Simulation summary

crystal	symmetry	theory	remark	result	experiment
tetragonal PdCuAl2	P4/mmm	r²SCAN	-	imaginary part of the interband dielectric function at 3 eV 14; imaginary part of the interband dielectric function at 5 eV 5.8	-
stannite Cu2HgGeTe4	I-42m	HSE06+SOC	-	largest principal hole effective mass 0.40 m0; DOS effective mass m*_DOS (holes) 0.36 m0; Nv at 300 K 5.3e+18 cm^-3	-
Li4Fe2Cr3Ti3O16	P1	r2SCAN+U	-	2p-projected electron count per O site in the occupied bands 5.0; band center ε_2p − E_VBM of occupied O states -3.33 eV	-
trigonal CsFe(SO4)2	P-3	r2SCAN+U	-	valence-band hole effective mass within the ab plane 12 m0; c-axis hole effective mass 6.4 m0	-
Fe2Ni5Pd2	C2/m	r²SCAN	-	formation energy -0.06 eV/atom	-
monoclinic CsAgBi2O4	C2/m	r2SCAN+rVV10	-	5p-projected electron count per Cs site in the occupied bands 5.9; band center ε_5p − E_VBM of occupied Cs states -7.59 eV; 4d-projected electron count per Ag site in the occupied bands 9.7; band center ε_4d − E_VBM of occupied Ag states -3.07 eV; 6s-projected electron count per Bi site in the occupied bands 1.7; band center ε_6s − E_VBM of occupied Bi states -8.62 eV	-
tetragonal BaMg2AgSi	I4mm	r²SCAN	-	Ag–Si nearest-neighbor distance 2.68 Å; Mg–Si nearest-neighbor distance 2.77 Å; Ba–Si nearest-neighbor distance 3.49 Å	-
tetragonal AlVSbO6	P42nm	r2SCAN+U	-	elastic modulus c11 325 GPa; elastic modulus c12 190 GPa; elastic modulus c13 158 GPa; elastic modulus c33 487 GPa; elastic modulus c44 147 GPa; elastic modulus c66 236 GPa	-
monoclinic C20H12B2Br2	P21/c	r2SCAN+rVV10	-	me* 12.00 m0	-
pyrite-type ruthenium oxide	-	r²SCAN	-	ratio of bulk to shear moduli (K/G) 1.68; longitudinal wave velocity 7.86 km s⁻¹; shear wave velocity 4.53 km s⁻¹; Debye-averaged speed of sound 5.03 km s⁻¹; Debye temp. 707 K; minimum lattice thermal conductivity κ_min 2.1 W m⁻¹ K⁻¹	RuO2 (P42/mnm): Debye temperature 569 K (single crystal, calorimetric, T^3 term of specific heat)
orthorhombic Zr2Ir3Al9	Cmcm	r²SCAN	-	⟨V_Bader⟩(Zr) 15.7 Å³; ⟨V_Bader⟩(Ir) 37.7 Å³; ⟨V_Bader⟩(Al) 8.5 Å³	-
orthorhombic Mg3Au2Zn2	Cmmm	r²SCAN	metallic, and in good metals electrons carry most of the heat	ratio of bulk to shear moduli (K/G) 2.44; longitudinal wave velocity 3.90 km s⁻¹; shear wave velocity 2.01 km s⁻¹; Debye-averaged speed of sound 2.25 km s⁻¹; Debye temp. 259 K; minimum lattice thermal conductivity κ_min 0.66 W m⁻¹ K⁻¹	-
tetragonal BaCo4Sb2O12	I4/m	r2SCAN+U	-	energy separation between the two highest valence bands 0.00 eV	-
monoclinic Fe2(C2O4)(HPO4)2·4H2O	P21/c	r2SCAN+U+rVV10	-	3p-projected electron count per P site in the occupied bands 1.1; band center ε_3p − E_VBM of occupied P states -5.15 eV; 2p-projected electron count per O site in the occupied bands 5.0; band center ε_2p − E_VBM of occupied O states -3.21 eV	-
La2Mg4NiPt	Amm2	r²SCAN	-	elastic modulus c44 18.2 GPa; elastic modulus c55 34.4 GPa; elastic modulus c66 49.7 GPa	-
trigonal CsInHfF6	P312	r²SCAN	-	computed minimum direct band gap with spin-orbit coupling 4.36 eV	-